DFT results

| Compound | Symmetry | Case | Functional | Remark | Result | lab value |
|---|---|---|---|---|---|---|
| In2Ga2P3As | R3m | -3% uniaxial strain along [0001] | rSCAN | - | electron band mass 0.18 m_e | - |
| Ga2Te2ClI | - | sheet, +3% biaxial strain in its plane | PW91 | - | hole effective mass (harmonic mean over directions) 0.436 m_e | - |
| CdZn3Se2Te2 | Pm | +1.2% biaxial strain in the (001) plane | PBEsol | doubtful | hole effective mass (harmonic mean over directions) 0.456 m_e | - |
| RuNiGeSi | Pmn21 | -2% uniaxial strain along [100] | PBEsol | - | mean atomic volume 13.1 A^3/atom | - |
| SrSe | Fm-3m | - | HSE06@PBE | - | calculated bandgap energy 3.01 eV | band gap 3.81 eV (single crystal, optical spectra) |
| Sc3Al5N8 | Pm | - | PBEsol | - | formation energy from the elements -1.50 eV/atom | - |
| MnFePdNi5 | Immm | - | PBEsol | - | lattice parameter a 5.057 Å; b 5.060 Å; unit-cell edge length c 7.100 Å; density ρ 9.335 g cm⁻³; avg. NN distance rNN 2.520 Å; shortest Ni–X distance (X in the first shell) 2.520 Å | - |
| Fe2RuPd | P4/mmm | - | MACE-MPA-0 (machine-learned potential) | not the ground state | elastic constant C44 107.3 GPa; Hill-averaged Poisson ratio 0.281; longitudinal sound velocity vl (polycrystalline) 5.147 km s⁻¹; transverse acoustic velocity vT in polycrystalline form 2.839 km s⁻¹; Debye temperature (elastic) 395.5 K | - |
| NaAuSe | P4/nmm | - | LAK | doubtful: the cell isn't fully relaxed | formation energy from the elements -0.53 eV/atom | - |
| Ni3TeP3Cl3 | R3 | +1.6% uniaxial strain along [0001] | r2SCAN | - | DOS within ~0.2 eV of EF 0.613 states/eV per atom | - |
| ReZn | Pm-3m | - | PW91 | - | DOS within ~0.2 eV of EF 0.862 states/eV per atom; average band velocity magnitude at EF 5.613 10⁵ m/s | - |
| HgInO2 | P63/mmc | - | PBEsol | - | DOS within ~0.2 eV of EF 0.391 states/eV per atom | - |
| YFe2B2 | I4/mmm | - | PBE | - | magnetic moment per atom 0.26 μB/atom | - |
| Nb2ZrPdSi4 | Pm | - | MS2 | - | mean atomic volume 16.0 A^3/atom | - |
| HfVO4 | Pc | - | PBEsol | - | DOS within ~0.4 eV of EF 0.359 states/eV per atom; spin polarization around the Fermi energy 96.03 %; largest local spin magnetic moment μ_spin 0.988 Bohr magnetons | - |
| cubic perovskite CaTiO3 | - | - | r2SCAN | - | calculated bandgap energy 2.29 eV | CaTiO3 (Pnma): band gap 3.6 eV (approximate) |